Formula  Space group  Case  Method  Result  measured
tetragonal Li8N2Te  I41md  Bi_Te center, 1 in every 4 substituted  DD-r²SCANH  computed largest eigenvalue gap in the neighborhood of the Fermi level 3.123 eV; computed energy gap between occupied and unoccupied states 0.000 eV; largest single-site spin moment (m_max) 0.170 Bohr magnetons  -
orthorhombic SnGe2SiO8  Cmmm  Sn_Ge^0 center, 24-atom supercell  DFT-LDA  computed largest eigenvalue gap in the neighborhood of the Fermi level 2.076 eV; computed energy gap between occupied and unoccupied states 2.076 eV  -
cubic Ta2NaKO6  Fm-3m  Ca_Na center, 1 in every 4 substituted  HSE06 hybrid DFT  computed largest eigenvalue gap in the neighborhood of the Fermi level 3.664 eV; computed energy gap between occupied and unoccupied states 0.000 eV  -
monoclinic CASN  P21  He_i^0 center, 36-atom supercell  HSE06 hybrid DFT  computed largest eigenvalue gap in the neighborhood of the Fermi level 4.799 eV; computed energy gap between occupied and unoccupied states 4.799 eV  undoped CaAlSiN3 (Cmc21): optical gap = 5.3 eV (powder, absorption edge, approximate, diffuse reflection)
orthorhombic Zn3BeS2Se2  Cmm2  v_Be^0 center, 32-atom supercell  HSEsol  computed largest eigenvalue gap in the neighborhood of the Fermi level 2.982 eV; computed energy gap between occupied and unoccupied states 0.000 eV  -
tetragonal SnAg2BeSe4  I-42m  -  HSEsol  computed largest eigenvalue gap in the neighborhood of the Fermi level 0.644 eV; computed energy gap between occupied and unoccupied states 0.644 eV  -
monoclinic ZnHgCdS3  P21  Ag_Hg center, 1 in every 6 substituted  BLYP  computed largest eigenvalue gap in the neighborhood of the Fermi level 0.958 eV; computed energy gap between occupied and unoccupied states 0.000 eV  -
trigonal Hf4S5Se3  P3m1  -  DSH  computed largest eigenvalue gap in the neighborhood of the Fermi level 1.636 eV; computed energy gap between occupied and unoccupied states 1.636 eV  -
rhombohedral YKTe2  R-3m  Sb_Te center, 1 in every 14 substituted  HSE06 hybrid DFT  computed largest eigenvalue gap in the neighborhood of the Fermi level 1.678 eV; computed energy gap between occupied and unoccupied states 0.000 eV  -
orthorhombic Zn4HgS3Se2  Imm2  Se_S^0 center (site 3 of 3), 30-atom supercell  PBE0-1/3+SOC  computed largest eigenvalue gap in the neighborhood of the Fermi level 3.175 eV; computed energy gap between occupied and unoccupied states 3.175 eV  -
α-arsenic telluride  -  Be_As center (6-fold site), 5% Be-doped  HSE06 hybrid DFT  computed largest eigenvalue gap in the neighborhood of the Fermi level 0.777 eV; computed energy gap between occupied and unoccupied states 0.000 eV  undoped As2Te3 (monoclinic, C2/m): band gap = 1.0 eV (0 K)
tetragonal CuBS2  I-42d  -  HSE06 hybrid DFT  computed largest eigenvalue gap in the neighborhood of the Fermi level 2.763 eV; computed energy gap between occupied and unoccupied states 2.763 eV  band gap = 3.61 eV (powder, UV-Vis diffuse reflectance)